Crystal, Space group, Case, measured, Functional, Remark, Result
AgBi4Pd3Sr2, P-4m2, "neutral Ag_i, 30 atoms per supercell, pure elements as reference", -, r2SCAN, -, defect formation energy 0.9 eV
Co2Hf5Sb, Fmmm, "neutral V_Sb, 32-atom host supercell", -, rev-vdW-DF2, -, electronic density of states near the Fermi level (within about 0.4 eV) 1.099 states/eV per atom
KNaO4Zn3, Cm, -, -, r2SCAN, -, cell parameter a 11.80 Å; b-axis length 3.368 Å; c-axis length 8.337 Å
L12 Pt3Ti, -, "Mn_Pt, substitution level 1/24", -, HSE06, -, electronic density of states near the Fermi level (within about 0.4 eV) 0.308 states/eV per atom; spin polarization ratio near the Fermi energy -58.84 %; maximum local spin moment 4.192 μ_B
MoS2Se2W, Pmn2_1, "Cr_W, substitution level 1/4", "MoS2Se2W (alloy, P63/mmc): optical gap 1.74 eV (nanostructure, UV-Vis absorbance)", LDA, -, calculated maximum bandgap in the neighbourhood of the Fermi energy 0.726 eV; calculated gap between the highest occupied and lowest unoccupied levels 0.726 eV
FeCo2Ga, Fm-3m, -, volume 11.80 Å³/atom (diffraction), PBEsol, -, mean atomic volume 11 A^3/atom
Hg4Mg6S2Se7Te, Pm, -, -, MACE-MPA-0 (machine-learned potential), -, formation energy per atom -0.8 eV/atom
VSCl, C2/m, "sheet, 2 layers", -, r2SCAN+D3(BJ), -, CBM depth below vacuum 5.1 eV
USi2 (uranium disilicide), I4_1/amd, -, formation enthalpy -131 kJ/mol (direct-reaction calorimetry), r2SCAN+SOC, -, formation energy per atom -0.4 eV/atom
RuCo2Cu2Al5, Amm2, -, -, r2SCAN, -, mean atomic volume 12 A^3/atom
AlPRu2 (100) surface, Cmcm, 6.1 Å slab, -, SOGGA, -, calculated electronic band gap 0.0 eV
famatinite-type Cu3SbSe4, -, "Hg_Cu (site 2 of 2), substitution level 1/12", -, optB88-vdW, -, electronic density of states near the Fermi level (within about 0.4 eV) 0.385 states/eV per atom
C2N2TaTi3 (11-20) surface, R-3m, 6.1 Å slab, -, HSE06, -, calculated electronic band gap 0.0 eV
Cu2S3SeSiZn, Cm, "Co_Cu, substitution level 1/8", -, r2SCAN, -, cell parameter a 7.517 Å; b-axis length 7.443 Å; c-axis length 6.520 Å; average of the 4 shortest interatomic distances from the doping site 2.308 Å; volume change per atom -0.061 %
AlNO2Zn2 (100) surface, Cmc2_1, 14.2 Å slab, -, PBEsol+D3(BJ), -, calculated electronic band gap 1.9 eV
β-cristobalite silicon(IV) oxide, I-42d, -, "SiO2 (amorphous): Debye temperature 495 K (from elastic constants, from low-temperature elastic constants); SiO2 (amorphous, fused quartz): transverse speed of sound 3.74 km/s (298 K, Brillouin scattering); SiO2 (quartz, P3121): longitudinal speed of sound 5736 m/s, or 5.736 km/s", r2SCAN, -, "C44 24.88 GPa; polycrystalline longitudinal sound velocity 5.538 km/s; speed of sound (shear waves, polycrystal) 3.848 km/s; Debye characteristic temperature from elastic data 504.6 K"
In5NiY3, P31m, "neutral V_Y, 27 atoms per supercell, pure elements as reference", -, HSE06, doubtful: it includes the strain energy of another functional's geometry, defect formation energy 3.2 eV
UO3, P212121, "(100) surface, 13.0 Å film", -, PBEsol+U, -, IP 6.9 eV
Al4La2MgZn3, C222, "Ga_Al (site 1 of 3), substitution level 1/12", -, PBEsol, -, electronic density of states near the Fermi level (within about 0.4 eV) 0.339 states/eV per atom
NZr3 (11-20) surface, R-3c, 14.0 Å slab, -, r2SCAN, -, electronic density of states near the Fermi level (within about 0.2 eV) 0.773 states/eV per atom
Cd2SSe, Pm, -, -, HSE06, -, calculated maximum bandgap in the neighbourhood of the Fermi energy 1.640 eV; calculated gap between the highest occupied and lowest unoccupied levels 1.640 eV
In8Si3GeO4, C2, -, -, optB88-vdW, "doubtful: the average over energy may be far from the value at the Fermi level itself, and can even change the other way", electronic density of states near the Fermi level (within about 0.4 eV) 0.147 states/eV per atom
LaPt4Si4Th, C2/m, "Al_Si (site 2 of 2), substitution level 1/12", -, r2SCAN, "doubtful: the cells may differ in a second way, such as a distortion that only some of them made, so their differences needn't come from the stated change", electronic density of states near the Fermi level (within about 0.4 eV) 0.430 states/eV per atom
CoMoNi2 (001) surface, Cmcm, 4.1 Å slab, -, r2SCAN, -, electronic density of states near the Fermi level (within about 0.2 eV) 0.651 states/eV per atom
Al4Au8BaSn4Sr3, I4mm, -, -, PBEsol, -, BaAu2AlSn–SrAu2AlSn mixing energy (P4/nmm endmembers as reference) -0.100 meV per atom
ILaNiO6 (11-20) surface, P312, 7.8 Å slab, -, PBEsol, -, maximum local spin moment 0.698 μ_B
AsIn4PSb2 (11-20) surface, P3m1, 6.6 Å slab, -, HSE06, doubtful: it includes the strain energy of another functional's geometry, E_surf 0.4 J/m^2
Co2Ni3, I4/mmm, -, -, HSE06, -, electronic density of states near the Fermi level (within about 0.4 eV) 0.422 states/eV per atom; spin polarization ratio near the Fermi energy -51.58 %; maximum local spin moment 2.159 μ_B
Cs2PbZn2S4, C2/m, "(010) surface, 4.0 Å film", -, r2SCAN, -, E_surf 0.3 J/m^2
As2BiSc4, P2_1/m, "neutral V_Bi, 28 atoms per supercell, pure elements as reference", -, PBEsol, -, defect formation energy 3.1 eV
AlCoCu6 (11-20) surface, R-3m, 10.1 Å slab, -, PBEsol, -, avg. NN distance r_NN 2.429 Å; z_max − z_min of the slab's atomic positions 8.399 Å; minimum interatomic distance 2.398 Å
CoHf3Rh2, P4/mmm, -, -, rev-vdW-DF2, doubtful: it includes the strain energy of another functional's geometry, formation energy per atom -0.7 eV/atom